Calculated properties

W2MoS4Se2, neutral sulfur vacancy (site 2 of 4) in a sheet, 27-atom supercell, referenced to the pure elements by GGA-PBEsol => energy of formation 3.1 eV
HfWN2 (No. 187), (11-20) surface, 7.3 Å thin film by GGA-PBEsol => mean NN distance 2.107 Å, slab thickness between the outermost nuclei 5.997 Å, shortest interatomic distance d_min 1.998 Å
Sc3Al2N5 (C2/m) by GGA-PBE => formation energy -1.5 eV/atom
rhombohedral molybdenum(IV) sulfide, nanosheet, 3 layers thick by non-SCC DFTB+LJ (tight binding) => effective mass of electrons 0.57 m₀
fcc nickel, (111) surface, 6.0 Å thin film by MACE-MPA-0 (machine-learned potential) => surface formation energy 2.4 J/m²; vs measured: Ni (Fm-3m): mean surface energy 1.9 J/m² (at high temperature, weighted wire creep)
Sn2GeSe6, sheet by GGA-PBE => a 3.787 Å, unit-cell parameter b 19.68 Å, mean NN distance 2.657 Å, z_max − z_min of the atomic positions 3.237 Å, average distance between Se and its 3 nearest neighbours 2.691 Å
GeZrO4 (Cmmm), (100) surface, 13.1 Å film by GGA-PBE => VBM depth below vacuum 7.6 eV
NaBiTe2 (No. 160), (11-20) surface, 7.9 Å thin film by PBE0@PBE => VBM depth below vacuum 5.7 eV
ordered Cs0.5Na1.5O (No. 12), (100) surface, 13.4 Å thin film by GGA-PBEsol => electron affinity (EA) 1.5 eV
InGaAlAs3, (100)-oriented slab, ~8 Å slab cut parallel to the {100} planes of the tetragonal parent structure by LDA => VBM depth below vacuum 5.1 eV
Cd2ZnTe3 (No. 44), (100) surface, 4.5 Å thin film by HSE06@PBE => calculated VBM–CBM gap 2.8 eV
HfSn2S5Se (No. 156), selenium-site phosphorus, 1 of 4 replaced by optB86b-vdW (remark: doubtful: the moment doesn't fit the electron count, so bands are partly filled on this k-mesh) => total spin moment ms of the cell 0.778 μ_B, maximum local spin moment 0.154 μ_B
Cd2ZnS3 (No. 156), (11-20) surface, 4.1 Å thin film by GGA-PBEsol (remark: doubtful: it includes the strain energy of another functional's geometry) => surface formation energy 0.3 J/m²
Co3Ag3Sn2 (No. 25) by GGA-PBEsol => formation energy 0.2 eV/atom
silicon dioxide (No. 1), oxygen-site phosphorus (site 1 of 8), 1 of 16 replaced by LDA => total spin moment ms of the cell 1 μ_B, maximum local spin moment 0.900 μ_B
LaYAl2O6 (R32), neutral La vacancy, 40-atom cell, from the pure elements by MACE-MPA-0 (machine-learned potential) => energy of formation 12.0 eV
KMnS2 (C2/c), (001) surface, 9.7 Å film by revPBE (remark: doubtful: it includes the strain energy of another functional's geometry) => surface formation energy 0.4 J/m²
zinc telluride (No. 216) by GGA-PBE => cell volume per atom 30 Å^3/atom; vs measured: volume 28.22 Å³/atom (diffraction)
orthorhombic dicalcium stannide, (001) surface, 9.6 Å thin film by GGA-PBE => work function φ 3.1 eV
In2GeSiO7 (No. 8) by PBE+D3(BJ) => calculated widest DOS gap near the Fermi level EF 2.470 eV, calculated energy of the lowest unoccupied state relative to the highest occupied state 2.470 eV
InAl3Ga2N6 (No. 8) by PBE+D3(BJ) (remark: doubtful: it includes the strain energy of another functional's geometry) => ΔH_mix relative to InGa5N6 (Cm) and InAl5N6 (Cm) 3.369 meV atom⁻¹
ScInN2 (R-3m) by GGA-PBE (remark: without LO-TO splitting) => highest-frequency Γ mode without LO–TO splitting 593 cm⁻¹
orthorhombic iron ditelluride, iron-site cobalt, doped with 25% cobalt by GGA-PBEsol (remark: doubtful) => near-Fermi-level density of states (DOS, window half-width ≈ 0.4 eV) 0.472 states/eV per atom
SnSb2Se2Te2 (R3m) by r2SCAN+rVV10 => a 4.187 Å, lattice parameter c 41.39 Å